First-principles data

| Formula | Space group | lab value | Functional | Remark | Magnetic moment [μB/atom] |
|---|---|---|---|---|---|
| Cd2ZnSe3 | Imm2 | - | hybrid DFT (HSE06) | - | 0.00 |
| NbMoO4 | P21 | - | r²SCAN+rVV10 | - | 0.00 |
| ScFe2 | Fd-3m | ScFe2 (P63/mmc): net moment 0.967 μB/atom (at 4.2 K, by magnetometry) | DFT-PBEsol | - | 0.83 |
| TiPtSi | F-43m | - | DFT (r2SCAN) | - | 0.00 |
| ordered Sr0.5Ca0.5TiO3 | Pmn21 | - | hybrid DFT (HSE06) | - | 0.00 |
| KW4N6 | Pmm2 | - | DFT (r2SCAN) | - | 0.00 |
| Rb3TlCu2Nb2O2Te6 | P21 | - | HSEsol | - | 0.00 |
| TaPt3 | Pm-3m | - | DFT (r2SCAN) | - | 0.00 |
| Sn2W8Se11S12 | P-3 | - | r²SCAN+rVV10 | - | 0.00 |
| Sc2Pd8Si3As2 | Cmce | - | DFT (r2SCAN) | - | 0.00 |
| Nd2MgPd2 | P4/mbm | - | DFT (r2SCAN) | 4f moments left out | 0.00 |
| Ba2ThPd3 | Immm | - | DFT (r2SCAN) | - | 0.00 |
| PbSi3C4 | P-43m | - | DFT (r2SCAN) | - | 0.00 |
| CsAsS3 | P21 | - | r²SCAN+rVV10 | - | 0.00 |
| La2Zr4Al3C3 | C2/m | - | DFT (r2SCAN) | - | 0.00 |
| Mn9Pt2B8 | Immm | - | DFT (r2SCAN) | - | 0.35 |
| ErNi4P2 | P42/mnm | - | DFT (r2SCAN) | 4f moments left out | 0.00 |
| Ti5TaC6 | C2/m | - | DFT (r2SCAN) | - | 0.00 |
| ordered LiTa0.75Nb0.25O3 | R3 | - | DFT (r2SCAN) | - | 0.00 |
| Y15AuTi15MoO56 | R-3m | - | DFT (r2SCAN) | - | 0.00 |
| RuSeS | P213 | - | DFT (r2SCAN) | - | 0.00 |
| Rb2NaBi | P63/mmc | - | r²SCAN+rVV10 | - | 0.00 |
| TlPr23As8O48 | P1 | - | DFT (r2SCAN) | 4f moments left out | 0.00 |
| Si4O7Te | Cm | - | r²SCAN+rVV10 | - | 0.00 |